{"compound": "beta-SrSi2", "space_group": "I41/amd", "system": "+3% biaxial strain in the (110) plane", "method": "DFT-PBE", "lattice parameter a [angstrom]": 4.504, "unit-cell parameter c [angstrom]": 14.25, "ρ_calc [g/cm3]": 3.308, "average nearest-neighbor distance ⟨dNN⟩ [angstrom]": 2.675, "shortest center-to-vertex distance in the Si coordination polyhedron [angstrom]": 2.376, "longest Si–X distance (X = first-shell neighbor) [angstrom]": 2.545, "measured": "SrSi2 (α-ThSi2 type, I41/amd): density 3.51 g/cm³ (high-pressure high-temperature synthesised form, X-ray diffraction); unstrained SrSi2 (I41/amd): a = 4.429, c = 13.842 Å (diffraction)"}
{"compound": "W3Ag", "space_group": "P2/m, monoclinic", "method": "DFT-PBE", "average DOS within approximately ±0.2 eV of the Fermi level [states/eV per atom]": 0.652}
{"compound": "B20 CoSi", "space_group": "P213", "method": "DFT-HSE06", "calculated Eg [eV]": 0.0}
{"compound": "PdAu", "space_group": "R-3m, rhombohedral", "system": "+2.25% biaxial strain in the (10-10) plane", "method": "DFT-PBEsol", "average DOS within approximately ±0.2 eV of the Fermi level [states/eV per atom]": 0.651, "Fermi-surface average of vF [10⁵ m/s]": 5.178, "strain-induced change in total energy [meV per atom]": 11.20, "⟨σ∥⟩ (tension positive) [GPa]": 4.886}
{"compound": "InAl3O6", "space_group": "R3", "method": "HSE06@PBE", "calculated Eg [eV]": 5.2}
{"compound": "CuFeSeTe", "space_group": "Pmm2", "system": "+1.6% biaxial strain in the (001) plane", "method": "rev-vdW-DF2", "longest Se–X distance (X = first-shell neighbor) [angstrom]": 2.431, "strain component in the direction normal to (001) [%]": -1.436}
{"compound": "ordered Sc0.5In0.25Al0.25N", "space_group": "R-3m, rhombohedral", "system": "+2% uniaxial strain along [0001]", "method": "PET-OMat-S (machine-learned potential)", "volume per atom [Å³ per atom]": 11}
{"compound": "Ba4Zr3SnO12", "space_group": "P4/mmm, tetragonal", "system": "+2% biaxial strain in the (001) plane", "method": "PBE0@PBE", "calculated Eg [eV]": 5.0}